{"compound": "w-BAs", "experiment": "BAs (F-43m): volume = 13.63 Å³/atom (diffraction)", "method": "GFN1-xTB (tight binding)", "cell volume per atom [Å3/atom]": 13}
{"compound": "trigonal Co5Ag6Cu", "space_group": "P3m1", "method": "DFT (PBE)", "cell volume per atom [Å3/atom]": 15}
{"compound": "trigonal CsSbP2O8", "space_group": "P-3", "system": "+1.6% [0001] uniaxial strain", "experiment": "unstrained CsSbP2O8 (P-3): volume = 15.50 Å³/atom (293 K, diffraction)", "method": "DFT (PBEsol)", "cell volume per atom [Å3/atom]": 16}
{"compound": "trigonal CdZnSe2", "space_group": "P-3m1", "method": "rev-vdW-DF2", "cell volume per atom [Å3/atom]": 26}
{"compound": "orthorhombic Ti3Sn", "space_group": "Cmcm", "system": "+1% [010] uniaxial strain", "method": "DFT (PBEsol)", "cell volume per atom [Å3/atom]": 17}
{"compound": "GaAl2As2Sb", "space_group": "Cm", "method": "DFT (PBEsol)", "cell volume per atom [Å3/atom]": 25}
{"compound": "tetragonal CrMnSe2", "space_group": "P4/mmm", "method": "DFT-LDA", "cell volume per atom [Å3/atom]": 17}
{"compound": "α-SnSe", "system": "(100) in-plane biaxial strain of -2.4%", "experiment": "unstrained SnSe (Fm-3m): volume = 27.27 Å³/atom (diffraction)", "method": "rev-vdW-DF2", "cell volume per atom [Å3/atom]": 26}
{"compound": "monoclinic HgZn3S3Te", "space_group": "Cm", "system": "-0.75% [001] uniaxial strain", "method": "DFT (PBEsol)", "cell volume per atom [Å3/atom]": 23}
{"compound": "tetragonal Hf2Fe4SnC", "space_group": "P4/mmm", "method": "PET-MAD-S 1.6 (machine-learned potential)", "cell volume per atom [Å3/atom]": 13}
{"compound": "hexagonal MoSi2C3", "space_group": "P63mc", "method": "DFT (PBEsol)", "cell volume per atom [Å3/atom]": 11}
{"compound": "K3Mn2VO8", "space_group": "P-3m1", "method": "PBE+U", "cell volume per atom [Å3/atom]": 15}
{"compound": "tetragonal Mg2CdZnO4", "space_group": "P4mm", "method": "SevenNet-l3i5 (machine-learned potential)", "cell volume per atom [Å3/atom]": 11}
{"compound": "VOSe", "space_group": "Cmmm", "method": "DFT (PBE)", "cell volume per atom [Å3/atom]": 15}
{"compound": "tetragonal Nb2Se5", "space_group": "I4/mmm", "system": "under 6 GPa pressure", "method": "GFN1-xTB (tight binding)", "cell volume per atom [Å3/atom]": 23}
{"compound": "fcc Cu", "experiment": "volume = 11.60 Å³/atom (diffraction)", "method": "DFT-LDA", "cell volume per atom [Å3/atom]": 11}
{"compound": "hexagonal TiMoS4", "space_group": "P-6m2", "method": "GFN1-xTB (tight binding)", "remark": "doubtful: it relaxed to a cell whose proportions differ from the given one's by over 8%", "cell volume per atom [Å3/atom]": 18}
{"compound": "4H-Ge", "space_group": "P63/mmc", "system": "(0001) in-plane biaxial strain of +1.2%", "experiment": "unstrained Ge (Fd-3m): volume = 22.63 Å³/atom (diffraction)", "method": "DFT (PBE)", "cell volume per atom [Å3/atom]": 24}
{"compound": "monoclinic YSc4InN6", "space_group": "Cm", "system": "-3% [010] uniaxial strain", "method": "PET-OMAD-S+D3(BJ) (machine-learned potential)", "cell volume per atom [Å3/atom]": 11}
{"compound": "Ni4SiGe3", "space_group": "Pm", "system": "at 6 GPa", "method": "DFT (PBEsol)", "cell volume per atom [Å3/atom]": 12}
{"compound": "KO3Cl phase II", "experiment": "KO3Cl (P21/m): volume = 17.05 Å³/atom (diffraction)", "method": "DFT (r2SCAN)", "cell volume per atom [Å3/atom]": 16}
{"compound": "trigonal CdZn2Te3", "space_group": "P3m1", "system": "-1% [1-100] uniaxial strain", "method": "bond-order (force field)", "cell volume per atom [Å3/atom]": 29}
{"compound": "orthorhombic BaPbZr2O6", "space_group": "Amm2", "method": "BLYP", "cell volume per atom [Å3/atom]": 16}
{"compound": "Be5Sc", "space_group": "P6/mmm", "method": "DFT (r2SCAN)", "cell volume per atom [Å3/atom]": 10}
{"compound": "trigonal SnPtS3Se", "space_group": "P3m1", "system": "(0001) in-plane biaxial strain of -2.4%", "method": "r²SCAN+rVV10", "cell volume per atom [Å3/atom]": 21}
{"compound": "hexagonal Ti3Co3Ge2Si", "space_group": "P-6", "system": "under 12 GPa pressure", "method": "PET-OMAD-S (machine-learned potential)", "cell volume per atom [Å3/atom]": 12}
{"compound": "beta-Si3N4", "space_group": "P63/m", "experiment": "volume = 10.39 Å³/atom (200 K, diffraction)", "method": "DFT-LDA", "cell volume per atom [Å3/atom]": 10}
{"compound": "hexagonal In2GaAlO6", "space_group": "P-6m2", "system": "+3% [11-20] uniaxial strain", "method": "MACE-MPA-0 (machine-learned potential)", "cell volume per atom [Å3/atom]": 12}
{"compound": "tetragonal Sr2ZrNbO6", "space_group": "P4/mmm", "method": "DFT (PBEsol)", "cell volume per atom [Å3/atom]": 14}
{"compound": "tetragonal CdSn2ZnO4", "space_group": "P4mm", "method": "DFT-LDA", "cell volume per atom [Å3/atom]": 15}
{"compound": "CrMnB8", "space_group": "C2/m", "method": "PET-OMat-S (machine-learned potential)", "cell volume per atom [Å3/atom]": 7}
{"compound": "FeNiB2", "space_group": "I-4m2", "system": "+1.2% biaxial strain in the (100) plane", "method": "PET-OMat-S (machine-learned potential)", "cell volume per atom [Å3/atom]": 8}